Computed values

1. potassium aluminum tantalum chloride (K4AlTaCl12) [No. 166]: HSE06@PBE theoretical minimum direct band gap 2.853 eV
2. Cd2SeTe [No. 156]: DFT (LDA) (remark: doubtful: the gap is so narrow that the bands may be crossed or inverted) theoretical minimum direct band gap 0.017 eV
3. Os4GeSi3 [No. 146], -1.5% biaxial strain in the (11-20) plane: HSE06@PBE theoretical minimum direct band gap 0.888 eV
4. cubic SrF2, +2% biaxial strain in the (110) plane, other dimensions held: GW (G₀W₀@PBE) theoretical minimum direct band gap 10.08 eV
5. Sb2SeTe2 [No. 160], +0.8% biaxial strain in the (0001) plane: PBE+D3(BJ) theoretical minimum direct band gap 0.162 eV; vs expt.: unstrained Sb2SeTe2 (R-3m): band gap 0.34 eV (296 K, optical transmission)
6. indium aluminum nitride (InAl5N6) [No. 156]: HSE06@PBE theoretical minimum direct band gap 2.767 eV
7. Zn2SeTe [R3m], +1% uniaxial strain along [0001]: GLLB-SC theoretical minimum direct band gap 1.075 eV; vs expt.: unstrained ZnSe0.5Te0.5 (alloy, F-43m): band gap 2.3 eV
8. cadmium zinc sulfide (CdZn2S3) [No. 146], +2% biaxial strain in the (0001) plane, other dimensions held: DFT-PBE theoretical minimum direct band gap 1.479 eV
9. zirconium tin hafnium oxide (Zr2SnHfO8) [No. 121]: DFT-PBE theoretical minimum direct band gap 3.717 eV
10. gold lead sulfide (Au2PbS3) [No. 9], +0.5% uniaxial strain along [010]: HSE06@PBE theoretical minimum direct band gap 0.832 eV
11. BaPbHf2O6 [P4/mmm], +2.25% biaxial strain in the (110) plane, other dimensions held: DFT-PBEsol theoretical minimum direct band gap 3.345 eV
12. ZrHfSi2O8 [No. 115]: DFT-PBEsol theoretical minimum direct band gap 3.606 eV